## monoclinic ZrO2
PET-OMat-S (machine-learned potential) results
mean atomic volume: 12 Å³ per atom
measured: volume = 11.88 Å³/atom (diffraction)

## Sr2HfTiO6 (C2/m, no. 12)
PBE results
crystal density: 6.327 g/cm³
average distance from each atom to its closest neighbor: 2.109 angstrom
unit-cell edge length a: 9.843 angstrom
b lattice parameter: 5.694 angstrom
cell length c: 5.716 angstrom
interaxial angle β in the conventional cell: 125.4 °

## GaS (P63mc)
HSE06@PBE results
calculated E_gap: 2.2 eV
measured: GaS (beta polytype, hexagonal, P63/mmc): band gap = 2.59 eV (77 K)

## SrMnAs2O7 (P-1, no. 2)
PBE+U results
net magnetic moment μ: 0.0 μB per atom

## CdZn4Se5 (R3m, no. 160)
PBEsol results
formation energy from the elements: -0.6 eV atom⁻¹

## CsPbCl2I (Pmmm, no. 47)
PET-MAD-S 1.6 (machine-learned potential) results
formation energy from the elements: -1.6 eV atom⁻¹

## RuCo (P3m1)
MACE-MPA-0 (machine-learned potential) results
formation energy from the elements: 0.1 eV atom⁻¹

## In3GaN4 (Cm)
LDA results
mean atomic volume: 14 Å³ per atom

## SnCuO2 (P4mm, no. 99)
LDA+U results
mean density of states in a window of roughly ±0.2 eV centred on E_F: 0.413 states/eV per atom
average electron speed at the Fermi level: 3.384 10⁵ m/s

## Ca6PSbCl6 (P4/mmm)
PET-OMAD-S (machine-learned potential) results
C44: 18.26 GPa
polycrystalline Poisson's ratio ν (Hill average): 0.232
polycrystalline P-wave velocity: 5.227 km/s
transverse sound velocity v_t of the polycrystalline aggregate: 3.088 km/s
θ_D from the mean sound velocity: 338.7 K

## Sr2N (R-3m)
optB88-vdW results
mean density of states in a window of roughly ±0.2 eV centred on E_F: 0.340 states/eV per atom
average electron speed at the Fermi level: 4.460 10⁵ m/s

## HgZnSeTe (R3m, no. 160)
PET-MAD-S 1.6+D3(BJ) (machine-learned potential) results
C44: 16.45 GPa
polycrystalline Poisson's ratio ν (Hill average): 0.339
polycrystalline P-wave velocity: 3.200 km/s
transverse sound velocity v_t of the polycrystalline aggregate: 1.581 km/s
θ_D from the mean sound velocity: 173.2 K

## SrSbP (P4/nmm, no. 129), +0.8% (001) biaxial strain
LAK results
E_strain: 1.239 meV per atom
mean biaxial stress (tension positive): 0.912 GPa

## InAg3O2 (Pmma, no. 51)
r2SCAN results
mean atomic volume: 18 Å³ per atom

## GeO2 (Cc, no. 9)
PBE results
mean bond length between the Ge site and its 4 nearest neighbours: 1.765 angstrom

## InSbO4 (P-4m2, no. 115)
PBEsol results
formation energy from the elements: -1.4 eV atom⁻¹